Simulation summary

beta-NaS (space group P63/mmc) by PBE+D3(BJ) => volume 21.3 Å³/atom; vs experimental value: NaS (R-3m): volume 26.23 Å³/atom (diffraction)
tetragonal lithium indium oxide, (100) in-plane biaxial strain of +2.4% by HSE06@PBE => calculated band gap 3.15 eV; vs experimental value: LiInO2 (I41/amd): optical gap 4.0 eV (from a Tauc plot, at an unstated temperature, by diffuse reflectance, on a powder)
MgCu2-type ScAl$_2$ by PET-OMat-S (machine-learned potential) => lowest optical phonon at the zone centre (negative if imaginary) 165.6 cm⁻¹
rhombohedral InAlTe$_2$ (space group R$\bar{3}$m, no. 166) by PBE => density 5.638 g/cm³, mean distance to the nearest neighbour 2.983 Å, lattice constant a 4.160 Å, lattice constant c 23.41 Å, mean distance from the In site to its 6 nearest neighbours 3.363 Å
orthorhombic Pb$_2$ZrSnO$_6$ (space group Pmm2, no. 25) by PBE => calculated band gap 2.20 eV
CrTiHfN3 (space group I4mm) by PBEsol => lattice constant a 3.049 Å, lattice constant c 12.80 Å, density 8.943 g/cm³, mean distance to the nearest neighbour 2.034 Å
Ba2CoTaO6 (space group P4/mmm) by SevenNet-l3i5 (machine-learned potential) => bulk modulus 116 GPa
monoclinic silver plumbite (space group C2/c, no. 15), (001) in-plane biaxial strain of -4.5% by CHGNet 0.3.0 (machine-learned potential) => volume 17.8 Å³/atom; vs experimental value: unstrained Ag2PbO2 (C2/c): volume 17.34 Å³/atom (diffraction)
trigonal In$_3$AlPAs$_3$ (space group P3m1, no. 156) by PBEsol (remark: without LO-TO splitting) => highest zone-center phonon frequency 410 cm-1
tetragonal Nb$_4$TiN$_5$ (space group I4/mmm, no. 139), +1% (100) biaxial strain, out-of-plane dimension fixed by r2SCAN => energy relative to the unstrained cell 4.554 meV/atom, mean in-plane stress, positive in tension 6.741 GPa
hexagonal NbTi$_2$MoS$_8$ (space group P$\bar{6}$m2, no. 187) by PET-OMat-S (machine-learned potential) (remark: doubtful: it includes the strain energy of another functional's geometry) => formation energy -1.01 eV/atom
trigonal In$_3$GaSe$_4$ (space group P3m1, no. 156), (0001) in-plane biaxial strain of +2% by PET-OMAD-S+D3(BJ) (machine-learned potential) => volume 27.0 Å³/atom
tetragonal SnSiO$_4$ (space group P$\bar{4}$2$_1$m, no. 113) by PBE => volume 10.2 Å³/atom
trigonal CdZnS$_2$ (space group P3m1, no. 156), (10$\bar{1}$0) in-plane biaxial strain of +1.2% by PET-OMat-S (machine-learned potential) => energy relative to the unstrained cell 2.054 meV/atom, mean in-plane stress, positive in tension 1.186 GPa
trigonal TaV$_4$CN$_4$ (space group P3m1, no. 156) by MACE-MPA-0 (machine-learned potential) => volume 9.4 Å³/atom
HfO2 (space group P42/nmc), -1% biaxial strain in the (110) plane by PBE => calculated smallest direct gap 4.703 eV; vs experimental value: unstrained HfO2 (phase not stated): smallest direct gap 5.9 eV
trigonal InGaP$_2$ (space group P3m1, no. 156), (0001) in-plane biaxial strain of +1.2% by GFN1-xTB (tight binding) (remark: without LO-TO splitting) => highest zone-center phonon frequency 334 cm-1; vs experimental value: unstrained InGaP2 (alloy, F-43m): highest zone-centre phonon 372 cm⁻¹ (infrared transmission)
monoclinic Mo$_2$Re$_2$ZnAl (space group Cm, no. 8) by PBEsol => shortest distance from Zn to its first shell of neighbours 2.689 Å, longest distance from Zn to its first shell of neighbours 3.162 Å
zinc-blende indium(III) phosphide, (001) in-plane biaxial strain of +1% by PBE => volume 26.7 Å³/atom; vs experimental value: unstrained InP (F-43m): volume 25.27 Å³/atom (diffraction)
BaTiO3 (space group Amm2) by GW (G0W0@PBE) => calculated band gap 4.05 eV; vs experimental value: BaTiO3 (perovskite, P4mm): band gap 3.3 eV (approximate)
rhombohedral ScInO$_3$ (space group R3c, no. 161) by PBEsol => calculated band gap 2.87 eV
trigonal Ti$_3$CN$_2$ (space group P$\bar{3}$m1, no. 164), (11$\bar{2}$0) in-plane biaxial strain of +1% by LDA (remark: doubtful: the k-mesh, or the interpolation on it, may be too coarse) => density of states within about 0.2 eV of the Fermi level 0.395 states/eV per atom
cubic PtTaRu$_2$ (space group Fm$\bar{3}$m, no. 225) by PBE (remark: without LO-TO splitting) => highest zone-center phonon frequency 128 cm-1
tetragonal ScPb$_2$NbO$_6$ (space group P4/mmm, no. 123) by MACE-MPA-0+D3(BJ) (machine-learned potential) => lowest optical phonon at the zone centre (negative if imaginary) -191.6 cm⁻¹